First-principles data

When tetragonal CeLi2P2 (#129) is calculated with MACE-MPA-0 (machine-learned potential), the compression modulus is 51 GPa.
When GaAl3O6 (alloy, R-3c) is measured, the band gap is 7.88 eV (film, XPS energy-loss onset). When monoclinic GaAl3O6 (#6) ((001)-plane biaxial strain: +2.4%) is calculated with LDA, the theoretical lowest direct band-gap energy E_dir is 2.925 eV.
When orthorhombic SrAg2ZrSe4 (#35) (with the lattice vectors of SrAg2ZrTe4) is calculated with PBE, the average nearest-neighbor distance is 2.682 angstrom and the average distance from the Se site to its first coordination shell is 2.775 angstrom.
We ran PBE on tetragonal Al2PAs (#115) ((001)-plane biaxial strain: -1.2%) and found that its out-of-plane strain normal to (001) is 1.135 %.
When monoclinic Hf3TiO8 (#10) (under an applied pressure of 3 GPa) is calculated with PET-MAD-S 1.6 (machine-learned potential), the volume is 11.8 Å^3/atom.
We ran PBEsol on vacancy-ordered double perovskite Cs2PdI6 (+1% [110] uniaxial strain) and found that its theoretical bandgap energy is 0.00 eV.
When monoclinic HfTaSe2Te2 (#8) is calculated with PBE (remark: doubtful: the average over energy may be far from the value at the Fermi level itself, and can even change the other way), the electronic DOS in a window of about ±0.4 eV centered on the Fermi energy is 0.472 states/eV per atom.
We ran r2SCAN on a sheet of MoSSe (remark: doubtful) and found that its ionisation energy is 5.46 eV.
We ran PBEsol on hexagonal TiSiC2 (#186) and found that its c33 is 366.0 GPa, its c44 is 33.90 GPa, its Poisson's ratio (Hill) is 0.331, its speed of sound (longitudinal, polycrystalline) is 8.903 km/s, its transverse wave speed cT in a polycrystalline solid is 4.475 km/s and its elastic-constant Debye temperature TD is 660.4 K.
We ran PBEsol on tetragonal Bi2O2S (#139) and found that its compression modulus is 93 GPa.
We ran rev-vdW-DF2 on Hf4ZrSe10 (P-3m1) (-2.4% biaxial strain in the (0001) plane) and found that its theoretical bandgap energy is 0.00 eV.
Experiment gives BiFeO3 (perovskite) a saturation moment per atom of 0.01 μB (in a saturating field, 5 K, weak ferromagnetism of canted antiferromagnet, epitaxial film, SQUID magnetometry). When rhombohedral BiFeO3 (R3c) (at 10 GPa) is calculated with r2SCAN, the magnetic moment per atom is 0.00 Bohr magnetons per atom.